Calculated properties

According to GGA-PBEsol, Sr3TiGeO7 (I4mm) has a volume of 12.4 Å³ per atom.
According to PET-MAD-S 1.6 (machine-learned potential), Sn2HfF8 (C2/m) (remark: doubtful: it includes the strain energy of another functional's geometry) has an energy of formation of -3.15 eV per atom.
Experiment gives CdTiO3 (Pnma) a density of 6.5 g/cm³ (orthorhombic, 298 K) and a = 5.421, b = 7.618, c = 5.305 Å (X-ray diffraction, on the paper's own axes). At the r²SCAN level, CdTiO3 (Pnma) shows a density of 6.255 g/cm³, a mean distance to the nearest neighbour of 2.028 Å, a lattice constant a of 5.438 Å, a lattice constant b of 7.641 Å, a lattice constant c of 5.322 Å and a shortest distance from Cd to another atom of 2.261 Å.
At the MACE-MPA-0 (machine-learned potential) level, ScAg3As2O8 (C2/m) (+2.4% biaxial strain in the (100) plane) shows a volume of 14.6 Å³ per atom.